- calcite-type AlBO3 (space group R-3c): DFT-PBE theoretical lowest direct bandgap 5.967 eV
- AlGaO$_{3}$ (space group R$\bar{3}$), -1.5% biaxial strain in the (0001) plane: HSE06@PBE theoretical lowest direct bandgap 6.247 eV; vs experiment: AlGaO3 (alloy, R-3c): band gap = 6.45 eV (film, XPS energy-loss onset)
- CsTlTiF$_{6}$ (space group P3m1), -3% uniaxial strain along [11-20]: PBE0 theoretical lowest direct bandgap 6.083 eV
- GaLuO$_{3}$ (space group Imm2): DFT-r2SCAN theoretical lowest direct bandgap 4.086 eV
- Ag$_{2}$TaNbO$_{6}$ (space group R3): HSE06@PBE theoretical lowest direct bandgap 3.785 eV
- Mg$_{2}$ZrTiO$_{6}$ (space group P4/mmm), at 5 GPa, started as Cmmm: DFT-PBEsol theoretical lowest direct bandgap 1.167 eV
- In$_{6}$AlGaS$_{8}$ (space group Amm2): HSE06@PBE theoretical lowest direct bandgap 1.445 eV
- NaYOS (space group Pmm2): HSEsol theoretical lowest direct bandgap 2.952 eV
- SnGeO4 (space group Cmmm): HSE06@PBE theoretical lowest direct bandgap 2.346 eV
- CdZnO$_{2}$ (space group Pmc2$_{1}$): DFT-PBE (remark: doubtful: the gap is so narrow that the bands may be crossed or inverted) theoretical lowest direct bandgap 0.133 eV
- zinc-blende SiGe, +1.6% biaxial strain in the (110) plane: WC theoretical lowest direct bandgap 1.128 eV
- Ga$_{2}$AlN$_{3}$ (space group P3m1), -1.5% biaxial strain in the (0001) plane: HSE06@PBE theoretical lowest direct bandgap 3.760 eV; vs experiment: Ga2AlN3 (alloy, P63mc): band gap = 4.09 eV (film, photoluminescence peak)
- RbCs$_{3}$BrICl$_{2}$ (space group P4/mmm): HSE06@PBE theoretical lowest direct bandgap 5.168 eV
- SnGeSi$_{2}$O$_{8}$ (space group Cmm2), +3.6% uniaxial strain along [100], other dimensions held: WC theoretical lowest direct bandgap 1.784 eV
- MgZnO$_{2}$ (space group P3m1), -0.5% uniaxial strain along [1-100]: RPBE theoretical lowest direct bandgap 1.748 eV; vs experiment: MgZnO2 (alloy, P63mc): band gap = 4.5 eV (film)
- BaSrTi$_{2}$O$_{6}$ (space group Pm), +0.8% biaxial strain in the (100) plane: DFT-PBE theoretical lowest direct bandgap 2.286 eV; vs experiment: BaSrTi2O6 (alloy, Pm-3m): smallest direct gap = 3.96 eV (film, optical transmittance)
- Pb$_{2}$HfTiO$_{6}$ (space group Pmm2): DFT-r2SCAN theoretical lowest direct bandgap 2.733 eV
- K$_{3}$NbO$_{8}$ (space group I$\bar{4}$2m): DFT (LDA) theoretical lowest direct bandgap 2.841 eV
- CdHgS2 (space group Cm), +0.5% uniaxial strain along [100]: AM05 theoretical lowest direct bandgap 0.485 eV
- CsCl-type KBr, at 4 GPa: GW (G0W0@PBE) theoretical lowest direct bandgap 7.426 eV; vs experiment: KBr (NaCl structure, Fm-3m) at ambient pressure: band gap = 7.5 eV (approximate value)
- Al$_{2}$PAs (space group R3m), +3% biaxial strain in the (0001) plane: GW (G0W0@PBE) theoretical lowest direct bandgap 2.441 eV
- Sn$_{2}$GeSi$_{3}$N$_{8}$ (space group Pm), +2.25% shear strain between [010] and [100]: HSE06@PBE theoretical lowest direct bandgap 3.224 eV
- LiBiBr$_{4}$, nanosheet, -0.5% biaxial strain in its plane: DFT-HSE06 theoretical lowest direct bandgap 3.587 eV
- ZrPtGe (space group F$\bar{4}$3m): GW (G0W0@PBE) theoretical lowest direct bandgap 2.433 eV